DFT results

formula  symmetry  system  observed  method  remark  result
hexagonal NbWSe4 (niobium tungsten selenide)  No. 187  neutral missing Se atom (next to 3 Nb), 24-atom cell, from the pure elements  -  r2SCAN meta-GGA  doubtful: it includes the strain energy of another functional's geometry  formation enthalpy 2.21 eV
InGa2ScN4  P3m1  (11-20) surface, 5.0 Å film  -  PET-OMAD-S (machine-learned potential)  -  specific surface energy 1.51 J m-2
β-potassium bismuth sulfide (11-20) surface  -  4.2 Å film  bulk KBiS2 (R-3m): band gap 1.55 eV (powder, diffuse reflectance)  HSE06@PBE  -  calculated band-gap energy 3.09 eV
orthorhombic zirconium disilicide (0 0 1) surface  No. 63  7.4 Å film  -  PET-OMAD-S (machine-learned potential)  -  specific surface energy 1.72 J m-2